First-principles data

NiHI (P6_3/mmc), under uniaxial strain of +1.5% in the [0001] direction by DFT-PBE (remark: doubtful) => density of states within about 0.2 eV of the Fermi level 0.486 states/eV per atom
L12 TaCo3 (Pm-3m) by DFT (r2SCAN) => density of states within about 0.2 eV of the Fermi level 0.713 states/eV per atom, mean Fermi velocity 2.954 10⁵ m/s
NbSe2 (P6_3/mmc), pressurized to 1 GPa by PBE+D3(BJ) => resistivity times mean free path, ρλ (along c) 29.17 10⁻¹⁶ Ω m²
Sr2ZrTiO6 (I4/m), pressurized to 2 GPa by DFT-PBE => change in volume -1.251 %
Zr2Ti3N5 (C2/m) by SevenNet-l3i5 (machine-learned potential) (remark: without LO-TO splitting) => highest zone-center phonon frequency 575 cm⁻¹
Hg4SSe3 (Pm) by PET-MAD-S 1.6+D3(BJ) (machine-learned potential) (remark: without LO-TO splitting) => highest zone-center phonon frequency 249 cm⁻¹
Sn2Si5Ge (P3m1), +1% uniaxial strain along [11-20], other dimensions held by DFT-PBE => density of states within about 0.2 eV of the Fermi level 0.058 states/eV per atom
Na2CaZnF6 (P4/mmm) by PET-MAD-S 1.6 (machine-learned potential) => lowest optical phonon at the zone centre (negative if imaginary) -127.5 cm⁻¹
CsK3Cl4 (Pm-3m), (001) in-plane biaxial strain of +0.8% by DFT-PBE (remark: without LO-TO splitting) => highest zone-center phonon frequency 160 cm⁻¹
Mg8S5Se3 (P3m1) by DFT-PBEsol => density 2.577 g/cm³, mean distance to the nearest neighbour 2.466 Å, lattice constant a 4.075 Å, lattice constant c 26.51 Å, mean distance from the Mg site to its 4 nearest neighbours 2.493 Å
HfC (Fm-3m), at the lattice parameters of HfN by PET-OMat-S (machine-learned potential) => shear modulus (Hill average) 207.2 GPa, Young's modulus (Hill average) 509.5 GPa, elastic constant C11 675.4 GPa, elastic constant C12 133.0 GPa, elastic constant C44 172.9 GPa, Poisson's ratio (Hill average) 0.229 [experiment: unstrained HfC (B1 NaCl, Fm-3m): shear modulus = 195 GPa (298 K), C11 = 500 GPa (298 K), C12 = 114 GPa (298 K); unstrained HfC (Fm-3m): C44 = 180 GPa, Poisson's ratio = 0.18 (298 K); unstrained HfC (rock salt, Fm-3m): Young's modulus = 424 GPa]
Bi2Br3I3, two-dimensional crystal, uniaxially strained in-plane by +2.4%, normal to a shortest lattice vector by DFT (r2SCAN) => calculated smallest direct gap 3.105 eV
LaIr5 (P6/mmm) by PET-OMat-S (machine-learned potential) => volume 18.1 Å³ per atom [experiment: volume = 17.68 Å³/atom (diffraction)]
MgZn5O6 (P3m1), +3% biaxial strain in (10-10), no Poisson relaxation by DFT-PBEsol => calculated band gap 0.78 eV
γ-WO3, +2% uniaxial deformation along [010], cell otherwise fixed by DFT-PBEsol (remark: doubtful) => hole mass (harmonic mean over directions) 1.701 m_e
TiCl3, two-dimensional crystal by DFT (r2SCAN) => density of states within about 0.2 eV of the Fermi level 0.826 states/eV per atom, spin polarisation near the Fermi level 100 %, largest spin moment on one atom 0.786 μB
Mg3Cd4HgTe8 (Pm) by MACE-MPA-0 (machine-learned potential) => bulk modulus 34 GPa
TaNbS5 (Imma), pressurized to 2 GPa by PW91 (remark: doubtful: the average over energy may be far from the value at the Fermi level itself, and can even change the other way) => density of states within about 0.4 eV of the Fermi level 0.421 states/eV per atom
Al3B5N8 (Cm), under uniaxial strain of -1% in the [100] direction by DFT (r2SCAN) => hole mass (harmonic mean over directions) 0.710 m_e, energy relative to the unstrained cell 1.399 meV/atom, uniaxial stress, positive in tension -5.513 GPa
Al2AsSb (P-4m2) by RPBE+D3 => volume 26.4 Å³ per atom
AlTaC2 (P4/mmm) by r2SCAN+rVV10 => density of states within about 0.2 eV of the Fermi level 0.190 states/eV per atom, mean Fermi velocity 5.229 10⁵ m/s
Sr3CaSe4 (Cmmm), (001) in-plane biaxial strain of -0.8% by PET-OMAD-S+D3(BJ) (machine-learned potential) => lowest optical phonon at the zone centre (negative if imaginary) 64.30 cm⁻¹
PbGeNAs (P3m1) by DFT (LDA) (remark: doubtful) => mean Fermi velocity 10.21 10⁵ m/s
Zn5S4Se (I-4m2) by DFT-PBEsol => density 4.485 g/cm³, mean distance to the nearest neighbour 2.333 Å, lattice constant a 3.826 Å, lattice constant c 27.02 Å, mean distance from the Zn site to its 4 nearest neighbours 2.342 Å
Cd3ZnSe4 (P3m1) by WC => calculated smallest direct gap 0.661 eV
Sn3Si2Ge5 (R3m) by MACE-MPA-0 (machine-learned potential) => elastic constant C44 21.95 GPa, Poisson's ratio (Hill average) 0.320, Vickers hardness (empirical estimate) 3.909 GPa, longitudinal speed of sound in a polycrystal 4.431 km/s, transverse speed of sound in a polycrystal 2.282 km/s, elastic Debye temperature 257.1 K
MoTe2, two-dimensional crystal, in-plane ε_xx = ε_yy = -2.4% by DFT (LDA) (remark: without LO-TO splitting) => highest zone-center phonon frequency 301 cm⁻¹
GaAlO3 (R3c) by DFT-PBE => energy relative to the R32 order -6.398 meV/atom
NaLaTi2O6 (I-42m) by BLYP => formation energy -3.21 eV per atom
In2SeS (P-6m2) by PET-OMAD-S+D3(BJ) (machine-learned potential) => volume 26.1 Å³ per atom
GaB5N5P (P3m1) by r2SCAN+D3(BJ) => density 3.096 g/cm³, mean distance to the nearest neighbour 1.633 Å, lattice constant a 2.572 Å, lattice constant c 21.04 Å, mean distance from the Ga site to its 3 nearest neighbours 1.899 Å
Al3P2As (Imm2) by GFN1-xTB (tight binding) => lowest optical phonon at the zone centre (negative if imaginary) 88.24 cm⁻¹